ordered In0.5Al1.5O3 [R3]
functional: mBJ
remark: doubtful
direction-averaged hole mass m_h (harmonic mean): 3.464 m_e

CoNiAl2 [P4/mmm], under an applied pressure of 12 GPa
functional: DFT-LDA
lowest zone-center optical phonon frequency (negative if imaginary): 211.1 cm⁻¹

C15b Laves phase MgCu4Sn
functional: rSCAN
remark: doubtful: it includes the strain energy of another functional's geometry
ΔH_f: -0.11 eV/atom

Ag4Bi [Ccce], under an applied pressure of 1.5 GPa
functional: DFT (r2SCAN)
cell parameter a: 5.637 Å
lattice parameter b: 15.13 Å
c: 4.932 Å
density: 10.11 g/cm^3
⟨d_NN⟩: 2.831 Å
d_min(Ag–first shell): 2.803 Å

SnCSi [Cm]
functional: PET-OMat-S (machine-learned potential)
remark: without LO-TO splitting
highest Γ-point phonon frequency: 721 cm⁻¹

MoSSe [P-3m1], -1.5% biaxial strain in the (0001) plane
functional: GFN1-xTB (tight binding)
remark: doubtful: it relaxed to a cell whose proportions differ from the given one's by over 8%
total energy per atom referenced to zero strain: 4.646 meV/atom
half-trace of the in-plane stress tensor (compression negative): -2.657 GPa

SnSe [P63/mmc]
functional: DFT-LDA
V/N: 26.0 A^3/atom
experiment: SnSe (Fm-3m): volume 27.27 Å³/atom (diffraction)

LiCuO2 [C2/m]
functional: DFT (PBEsol)
V/N: 9.3 A^3/atom

NaZn2 [P6/mmm], at 8 GPa
functional: DFT (PBEsol)
V/N: 15.4 A^3/atom

NbS2 [P4_2/mnm]
functional: DFT-LDA
V/N: 19.5 A^3/atom

γ-Si3N4 [Fd-3m], under an applied pressure of 8 GPa
functional: DFT (PBE)
V/N: 8.3 A^3/atom
experiment: Si3N4 (P63/m) at ambient pressure: volume 10.42 Å³/atom (diffraction)

PbTi2SnO6 [P4/mmm]
functional: DFT (PBEsol)
direction-averaged hole mass m_h (harmonic mean): 0.382 m_e

ordered GaSb0.75P0.25 [P-43m]
functional: DFT (PBE)
V/N: 27.6 A^3/atom

CdSn5S6 [Pm], -0.75% (010) biaxial strain
functional: DFT (r2SCAN)
calculated minimum vertical band gap: 0.890 eV

zinc-blende SiC
functional: non-SCC DFTB (tight binding)
relative total energy (R3m phase taken as zero): -5.69 meV/atom

Pt3PdGe2Si2 [Pm], +0.75% biaxial strain in the (010) plane
functional: PET-MAD-S 1.6 (machine-learned potential)
total energy per atom referenced to zero strain: 0.813 meV/atom
half-trace of the in-plane stress tensor (compression negative): 1.176 GPa

Pd3NiGe2Si2 [Pm], under uniaxial strain of -1.5% in the [100] direction
functional: DFT (PBE)
cell parameter a: 5.513 Å
lattice parameter b: 3.541 Å
c: 6.187 Å
density: 7.965 g/cm^3
⟨d_NN⟩: 2.424 Å
d_min(Ni–first shell): 2.405 Å

Li4AgCuBi2 [R3m]
functional: PET-OMat-S (machine-learned potential)
V/N: 18.7 A^3/atom

YSc2AlN4 [Pm]
functional: DFT (PBEsol)
effective mass of electrons: 0.70 m_e

γ-TaNO, +1.6% strain along the [100] axis, no transverse cell relaxation
functional: DFT (PBEsol)
direction-averaged hole mass m_h (harmonic mean): 1.132 m_e
total energy per atom referenced to zero strain: 3.500 meV/atom
applied uniaxial stress (σ > 0 for tension): 5.456 GPa

K6ZnS4 [P63mc]
functional: DFT (PBEsol)
cell parameter a: 9.707 Å
c: 7.575 Å
density: 2.301 g/cm^3
⟨d_NN⟩: 2.795 Å
d_min(Zn–first shell): 2.399 Å
longest center-to-vertex distance in the Zn coordination polyhedron: 2.402 Å
experiment: a = 9.779, c = 7.623 Å (powder X-ray diffraction)

Cd4Hg2SeSTe4 [C2]
functional: DFT (r2SCAN)
cell parameter a: 6.412 Å
lattice parameter b: 19.01 Å
c: 6.412 Å
density: 6.255 g/cm^3
⟨d_NN⟩: 2.719 Å
conventional-cell β: 90.01 degrees

Fe2Pt3Co3 [P4mm]
functional: PET-OMat-S (machine-learned potential)
B_0: 149 GPa

LaPb3 [Pm-3m]
functional: DFT (PBEsol)
modulus of rigidity (Hill average): 24.38 GPa
Hill Young's modulus E_H: 63.85 GPa
single-crystal elastic constant C11: 77.21 GPa
single-crystal elastic constant C12: 45.21 GPa
single-crystal elastic constant C44: 32.34 GPa
Poisson's ratio from the Hill-averaged bulk and shear moduli: 0.309